Computed values

PBEsol+DMFT at 600 K with a fixed double counting predicts that Co1 Ni2 Sn1 (space group #63) (double counting: fixed, kelvin: 600) has a relative DMFT spectral weight of the magnetic ions at the poorer gap edge (taken as 0 for no gap or a gap set by a wide band) of 0.0 %.
PBE predicts that Li6SeS2 (space group P-62m) has a net spin moment of 0.00 μB per atom.
r2SCAN gives grimaldiite (chromium oxide hydroxide) (space group #166) a cell volume per atom of 8.4 Å³ per atom. Measurements on CrO2H (Pmn21) find a volume of 7.82 Å³/atom (diffraction).
r2SCANh predicts that dolomite-type BaSn(BO$_3$)$_2$ has a computed band gap of 5.58 eV.